1. VFeNiZn in #216, double counting: fixed, kelvin: 600: PBEsol+DMFT at 600 K with a fixed double counting, paramagnetic DMFT-calculated electronic gap of the paramagnet 0.0 eV, m*/m_DFT from DMFT 1.7, Sommerfeld coefficient γ per formula unit from DMFT 18.9 mJ/(mol K²), maximum persistent local magnetic moment along one axis in the paramagnetic state (DMFT) 0.7 μ_B, largest equal-time local moment along one axis in DMFT 1.88 μ_B
2. sodium manganese trifluoride in #140: r2SCAN+U ΔHf -2.92 eV atom⁻¹
3. KRh2Sb2 in #139: DFT-r2SCAN rigidity modulus 23 GPa, elastic modulus 59 GPa
4. Ca5Ir9Si4 in #166: DFT-r2SCAN cell volume per atom 16.9 A^3/atom
5. Cd2SnS4 in #74, compare: mixture: RPBE bandgap computed using the RPBE functional 0.14 eV
6. sodium thioarsenate in #114: G₀W₀@r2SCAN theoretical difference between the direct and fundamental G0W0 band gaps without excitonic effects 0.00 eV
7. MgPdF6 in #148: DFT-HSE06 theoretical minimum direct band gap 4.22 eV
8. Fe4Co9 in #166: DFT-PBE magnetic moment 1.99 μB per atom
9. LiTaPd2 in #12: DFT-r2SCAN ΔHf -0.28 eV atom⁻¹
10. CuTiCl6 in #2: r2SCAN+U+rVV10 ΔHf -1.29 eV atom⁻¹
11. LiInS2 in Pm: DD-RSH-CAM with spin-orbit coupling theoretical bandgap 3.07 eV; vs experiment: LiInS2 (orthorhombic wurtzite-type (beta-NaFeO2 type), Pna21): band gap 3.72 eV (single crystal, 80 K, optical absorption edge)
12. La2MnGaO6 in I4/m: DFT-PBE magnetic moment 0.40 μB per atom
13. 2H-LiTaSe2: DFT-r2SCAN magnetic moment 0.00 μB per atom
14. Li2SiO3 in Cmc21: DFT-r2SCAN magnetic moment 0.00 μB per atom
15. CsLaHgTe3 in #63: DFT-r2SCAN calculated density 5.83 g/cm3, decomposition energy ΔEd (compound minus competing phases) -30 meV/atom, cohesive energy of the solid 3.26 eV atom⁻¹
16. LuV2Si2C in #123: DFT-r2SCAN cell volume per atom 14.1 A^3/atom